First-principles data

ZrSnHf2Si4O16 (space group Immm), -1.2% biaxial strain in the (001) plane by DFT (PBE) → directionally averaged hole effective mass (harmonic mean) 1.760 m₀, strain energy 3.927 meV per atom, mean biaxial stress (tension positive) -5.155 GPa
trigonal TiSn₄S₈Se₂ (space group P3m1) by r2SCAN meta-GGA → directionally averaged hole effective mass (harmonic mean) 0.599 m₀
cubic CsPbF₃, pressurized to 2 GPa by DFT (PBE) → directionally averaged hole effective mass (harmonic mean) 0.347 m₀, Voigt–Reuss–Hill shear modulus 17.96 GPa, modulus of elasticity (Hill average) 47.95 GPa, single-crystal elastic constant C11 98.31 GPa, single-crystal elastic constant C12 23.44 GPa
monoclinic ScAl₃O₆ (space group Cm) by DFT (PBE) → directionally averaged hole effective mass (harmonic mean) 2.442 m₀
trigonal YGaAlN₃ (space group P3m1), at the lattice parameters of InGaAlN₃ by DFT (PBEsol) → directionally averaged hole effective mass (harmonic mean) 0.942 m₀
orthorhombic In₃Ga₂P₄As (space group Imm2) by DFT (PBEsol) → directionally averaged hole effective mass (harmonic mean) 0.119 m₀
2H-WSe₂ by DFT-LDA → directionally averaged hole effective mass (harmonic mean) 0.809 m₀; vs lab value: WSe2 (1H monolayer, P63/mmc): hole mass = 0.4 m_e (monolayer, doped, scanning SET compressibility)
orthorhombic WMoO₆ (space group Amm2), +1.12% shear, axes [010] and [001] by vdW-DF-C09 (remark: doubtful) → directionally averaged hole effective mass (harmonic mean) 1.579 m₀
monoclinic SiGe (space group Cm), +3% biaxial strain parallel to (001) by r2SCAN+rVV10 → directionally averaged hole effective mass (harmonic mean) 0.145 m₀, strain energy 23.09 meV per atom, mean biaxial stress (tension positive) 5.546 GPa
trigonal InGa₇Se₈ (space group P3m1), +2.4% shear, axes [11̄00] and [0001] by RPBE+D3 → directionally averaged hole effective mass (harmonic mean) 0.275 m₀
cubic Zr₃SiO₈ (space group P4̄3m), uniaxial strain ∥ [110]: +3.6% by DFT (PBEsol) (remark: doubtful) → directionally averaged hole effective mass (harmonic mean) 2.649 m₀
chalcopyrite CuGaS₂ (space group I4̄2d) by PBE+D3(BJ) → directionally averaged hole effective mass (harmonic mean) 0.320 m₀; vs lab value: hole mass = 0.69 m_e (single crystal, Hall-effect analysis)
trigonal WMoSSe₃ (space group P3m1), +3% biaxial (0001) strain at constant perpendicular cell length by PBE+D3(BJ) (remark: doubtful: the gap is so narrow that the bands may be inverted) → directionally averaged hole effective mass (harmonic mean) 0.761 m₀
Ga5ScN6 (space group R3) by r2SCAN meta-GGA → directionally averaged hole effective mass (harmonic mean) 0.555 m₀, Voigt–Reuss–Hill shear modulus 89.63 GPa, modulus of elasticity (Hill average) 231.3 GPa, single-crystal elastic constant C11 316.0 GPa, single-crystal elastic constant C12 139.2 GPa
Ge3Si11 (space group Imm2) by r2SCAN+rVV10 → directionally averaged hole effective mass (harmonic mean) 0.199 m₀
orthorhombic GeTi₂O₆ (space group C222), at the lattice parameters of GeHf₂O₆ by r2SCAN meta-GGA → directionally averaged hole effective mass (harmonic mean) 2.512 m₀